Computed values

Crystal	Space group	Case	experimental value	Method	Calculated Eg [eV]
alpha-quartz GeO₂	-	under uniaxial strain of +1.5% in the [112̄0] direction	unstrained GeO2 (hexagonal, quartz type, P3121): band gap = 6.6 eV	GW (G₀W₀@PBE)	5.67
Al1 In1 O3	R3m	-	-	WC	0.80
zinc blende SiGe	F4̄3m	-	Si0.5Ge0.5 (alloy, amorphous): optical gap = 1.43 eV (film, hydrogenated a-Si,Ge:H, about 50 at.% Ge, magnetron sputtered, Tauc plot)	GW (G₀W₀@PBE)	1.05
F1 Hg1	I4/mmm	-	-	DFT (LDA)	1.23
Ba2 O6 Ti1 Zr1	P4/mmm	at 3 GPa	Ba2 O6 Ti1 Zr1 (alloy, Pm-3m) at ambient pressure: band gap = 3.3 eV (diffuse reflectance)	DFT-PBE	1.93
AlN	-	sheet	-	HSE06@PBE	4.13
gamma-Si₃N₄	-	-	band gap = 5.05 eV (γ, spinel)	PBE0@PBE	5.44
Al2 In3 N6 Sc1	P3m1	-	-	DFT (LDA)	0.84